First-principles data

[derived from HSE06+D3, and from the Bethe-Salpeter equation (on r²SCAN's bands, from G0W0's gap), with any spin-orbit correction] trigonal NaC₆O₃N₃H₁₅Br (P31c, No. 159): spin-orbit-corrected transition energy of the lowest dipole-allowed exciton = 6.53 eV
[ensemble Monte Carlo (on r²SCAN's valleys corrected by HSE06, with an input set by hand)] Ca2CdAs2 (Cmc21), bands: hse06, direction: fastest, kelvin: 300, field: 100, length: 50, height: 0.56 (remark: with an input chosen by hand): maximum of the electron velocity–field curve = 1.29 10⁷ cm/s, applied field needed to bring electrons to 90% of their highest drift velocity = 25 kV/cm, field E_peak of maximum electron drift velocity = 35 kV/cm, relative decrease in electron velocity between the peak-velocity field and twice that field = 24 %, drift velocity of electrons in an electric field of 100 kV/cm = 0.82 10⁷ cm/s, ensemble-averaged electron energy at a field strength of 100 kV/cm = 0.643 eV
[r2SCAN] orthorhombic Al3 Ba3 Si2 (021) surface (Cmcm, No. 63): specific surface energy = 0.68 J m-2
[PBEsol] LiRuIn2 (Fm-3m): volume per atom = 16.6 Å3/atom; vs experiment: volume = 16.69 Å³/atom (diffraction)